Calculations on L10 iron platinum with PBE yield a net magnetic moment of 1.60 μB per atom. When FePt (P4/mmm) is measured, the net moment is 1.7 μB/atom.

With PBEsol, we obtain for intermetallic PdIr3Co6 (Pm) a net magnetic moment of 1.07 μB per atom.

With PBE, we obtain for the (11-20) facet of intermetallic CoNiAl (P3m1) (thickness t = 6.5 Å) a net magnetic moment of 0.46 μB per atom.

Calculations on intermetallic EuAl2Ga2 (I4/mmm) with r2SCAN yield a net magnetic moment of 1.41 μB per atom. In experiments on it, the saturation moment per atom is 1.4 μB (tetragonal ordered BaAl4-type, Al on 4d and Ga on 4e, single crystal, 1.8 K, magnetisation isotherms up to 7 T).

Calculations on hcp nickel (P6_3/mmc) with LDA yield a net magnetic moment of 0.58 μB per atom. Experimentally, Ni (fcc, Fm-3m) has a saturation moment per atom of 0.606 μB (0 K).

With r2SCAN, we obtain for the (110) facet of B2 TiCo (Pm-3m) (thickness t = 12.7 Å) (remark: doubtful) a net magnetic moment of 0.26 μB per atom.

With r2SCAN, we obtain for a two-dimensional crystal of vanadium(IV) selenide (P-3m1) (4 monolayers) a net magnetic moment of 0.34 μB per atom.

With LAK, we obtain for the cobalt zinc oxide CoZn4O5 (Immm) a net magnetic moment of 0.30 μB per atom.

Calculations on the (11-20) surface of CoAl3 (R-3m) (7.0 Å film) with r2SCAN yield a net magnetic moment of 0.32 μB per atom.

With LDA, we obtain for the (11-20) facet of intermetallic MnNiAl (P6_3/mmc) (thickness t = 4.1 Å) a net magnetic moment of 1.15 μB per atom.

Calculations on intermetallic CoFe (P-6m2) with PBE (remark: doubtful) yield a net magnetic moment of 0.10 μB per atom. When CoFe (CsCl type (B2), Pm-3m) is measured, the saturation moment per atom is 2.35 μB (atomically ordered).

With LDA, we obtain for the (001) facet of FeB-type manganese monoboride (Pnma) (thickness t = 6.2 Å) a net magnetic moment of 0.74 μB per atom.

Calculations on Ba2SbVO6 (Pm) with PBE yield a net magnetic moment of 0.07 μB per atom.

Calculations on the (100) facet of D022-ordered Ni3Cr (thickness t = 3.5 Å) with revPBE (remark: not the ground state) yield a net magnetic moment of 0.63 μB per atom.

With WC, we obtain for B20 manganese silicide a net magnetic moment of 0.45 μB per atom. Experiment gives it a saturation moment per atom of 0.2 μB (cubic B20, single crystal, SQUID magnetometry).

With PBE, we obtain for CoPtNi (P3m1) a net magnetic moment of 0.93 μB per atom.

With optB88-vdW, we obtain for the (100) surface of CoPd (Pmmn) (6.6 Å film) a net magnetic moment of 1.10 μB per atom.

With optB88-vdW, we obtain for the (110) surface of B2 FeRh (Pm-3m) (17.0 Å film) a net magnetic moment of 2.11 μB per atom.

Calculations on the vanadium hafnium niobium oxide VHf2NbO8 (I-4) with rev-vdW-DF2 yield a net magnetic moment of 0.17 μB per atom.

With PBEsol, we obtain for intermetallic CoPtPd4Ni2 (R3m) a net magnetic moment of 0.55 μB per atom.

Calculations on the magnesium iron fluoride MgFeF4 (Cmmm) with PBE yield a net magnetic moment of 0.67 μB per atom.

With PBEsol, we obtain for a slab model of the (10-10) surface of silver titanium germanide AgTiGe (thickness: approx. 12 Å, indexing: ordered cell, substitution: Tl for outermost Ag) a net magnetic moment of 0.00 μB per atom.

With LDA, we obtain for a sheet of CdCl2-type NiCl2 (R-3m) (2 layers) a net magnetic moment of 0.67 μB per atom.

With PBEsol, we obtain for a (0001) film of Co (about 14 Å thick, with Fe for the outermost Co) a net magnetic moment of 1.86 μB per atom.